Simulation summary

Task: estimate the revTPSS result for BaNbSb2 in I4/mmm (remark: doubtful: it includes the strain energy of another functional's geometry).
Answer: formation energy -0.6 eV/atom

Task: estimate the PBE+D3(BJ) result for B4 zinc(II) oxide.
Answer: volume 12 Å³/atom
Measurements on it find a volume of 11.80 Å³/atom (diffraction).

Task: estimate the r2SCAN meta-GGA result for AgPd2Sn in F-43m, no. 216.
Answer: density of states within about 0.2 eV of the Fermi level 0.386 states/eV per atom and mean Fermi velocity 9.493 10⁵ m/s

Q: What does SevenNet-l3i5+D3(BJ) (machine-learned potential) give for LaH2F in P6/mmm, no. 191?
A: The volume is 16 Å³/atom.

Task: estimate the LAK result for antiperovskite Sc3InB in Pm-3m (at 12 GPa).
Answer: volume 19 Å³/atom
When Sc3InB (Pm-3m) at ambient pressure is measured, the volume is 18.96 Å³/atom (diffraction).

Task: estimate the HSE06 hybrid DFT result for CuPt-ordered InGaAs2 in R3m.
Answer: calculated smallest direct gap 0.510 eV
Experiment gives Ga0.5In0.5As (alloy, F-43m) a band gap of 0.72 eV (polycrystal, 300 K, direct, n = 5e16 to 2.5e18 cm-3, photoconductivity).

Task: estimate the PW91 result for indium(III) antimonide-I.
Answer: formation energy -0.1 eV/atom
Experimentally, it has a formation enthalpy of -0.158 eV/atom (zincblende, 300 K).

Task: estimate the DFT-LDA result for CoNiAl2 in P4/mmm, no. 123 (under an applied pressure of 8 GPa).
Answer: calculated band gap 0.0 eV

Task: estimate the DFT (PBE) result for GeSi11 in Cm, no. 8 (+2.4% isotropic strain within the (001) plane).
Answer: energy relative to the unstrained cell 12.96 meV/atom and mean in-plane stress, positive in tension 4.054 GPa

Task: estimate the DFT (PBE) result for MnAl2B6 in R-3m, no. 166.
Answer: density of states within about 0.2 eV of the Fermi level 0.342 states/eV per atom, spin polarisation near the Fermi level 81.60 % and largest spin moment on one atom 0.911 μB

Task: estimate the PET-OMat-S (machine-learned potential) result for Li2MnCo3O8 in R3m, no. 160.
Answer: lowest optical phonon at the zone centre (negative if imaginary) 189.0 cm⁻¹

Q: What does PBE+SOC give for t-zirconium oxide (under an applied pressure of 7.5 GPa)?
A: The calculated band gap is 4.1 eV.
As measured, ZrO2 (tetragonal, P42/nmc) at ambient pressure has a band gap of 5.8 eV.

Q: What does GLLB-SC give for MgCd3Zn2S6 in P3m1, no. 156?
A: The hole mass (harmonic mean over directions) is 0.551 m_e.

Task: estimate the HSE06 hybrid DFT result for SiGe in P3m1, no. 156.
Answer: calculated band gap 1.1 eV
Experiment gives Si0.5Ge0.5 (alloy, amorphous) an optical gap of 1.45 eV (film, hydrogenated a-Si,Ge:H, about 50 at.% Ge, glow discharge, Tauc plot).

Task: estimate the DFT (PBEsol) result for CrMoN2 in P-3m1, no. 164.
Answer: volume 9 Å³/atom

Q: What does r2SCAN meta-GGA give for Li2Ni2SnO6 in Cmce, no. 64?
A: The magnetic moment is 0.2 μB/atom.

Q: What does r2SCAN+D3(BJ) give for SnNbS4 in P3m1, no. 156?
A: The density is 4.420 g/cm³, the mean distance to the nearest neighbour is 2.517 Å, the lattice constant a is 3.521 Å, the lattice constant c is 11.89 Å and the mean distance from the Nb site to its 6 nearest neighbours is 2.502 Å.

Q: What does DFT-LDA give for Bi2TiAlO6 in I4/m, no. 87 (under an applied pressure of 12 GPa)?
A: The volume is 11 Å³/atom.

Task: estimate the r2SCAN meta-GGA result for GeBi3SbTe7 in P3m1, no. 156 (remark: doubtful: it includes the strain energy of another functional's geometry).
Answer: formation energy -0.2 eV/atom

Task: estimate the DFT (PBEsol) result for Y3Sc2InN6 in Cm, no. 8 (-2% isotropic strain within the (001) plane).
Answer: energy relative to the unstrained cell 13.29 meV/atom and mean in-plane stress, positive in tension -8.224 GPa

Q: What does LDA+U give for Sr3HfTiO7 in I4mm?
A: The hole mass (harmonic mean over directions) is 1.367 m_e.

Q: What does DFT (PBEsol) give for Fe2NiB in I-4, no. 82 (+0.5% isotropic strain within the (001) plane)?
A: The volume is 9 Å³/atom.

Task: estimate the DFT (PBE) result for KSrN in P42/mmc.
Answer: formation energy 0.3 eV/atom

Task: estimate the PBE+D3 result for CuBSe2 in Cm (at 5 GPa).
Answer: density of states within about 0.2 eV of the Fermi level 0.376 states/eV per atom and mean Fermi velocity 4.029 10⁵ m/s

Task: estimate the r2SCAN meta-GGA result for NaTl in Fd-3m (+2% biaxial strain in the (110) plane).
Answer: density of states within about 0.2 eV of the Fermi level 0.350 states/eV per atom and mean Fermi velocity 6.493 10⁵ m/s

Task: estimate the PW91 result for BaCu2PBr in I4mm, no. 107 (remark: doubtful: it includes the strain energy of another functional's geometry).
Answer: formation energy -0.8 eV/atom

Task: estimate the DFT (PBE) result for CoFeF4 in Cmmm, no. 65.
Answer: magnetic moment 0.2 μB/atom

Q: What does PBE+U give for Mn2TiO5 in Cmcm, no. 63?
A: The formation energy is -2.5 eV/atom.

Q: What does PET-OMat-S (machine-learned potential) give for GePN3 in Amm2?
A: The lowest optical phonon at the zone centre (negative if imaginary) is -32.03 cm⁻¹.

Task: estimate the r2SCAN meta-GGA result for MnCoPt3Pd3 in P-4m2 (on the lattice of MnCoPt3Ni3).
Answer: density of states within about 0.2 eV of the Fermi level 0.710 states/eV per atom, spin polarisation near the Fermi level -5.64 % and largest spin moment on one atom 3.933 μB

Task: estimate the HSE06@PBE result for alpha-SnCN2H5I3 in Amm2, no. 38.
Answer: calculated band gap 0.9 eV

Task: estimate the PBE+D3 result for Sn2S2SeTe in P3m1, no. 156 (+2% isotropic strain within the (0001) plane).
Answer: volume 27 Å³/atom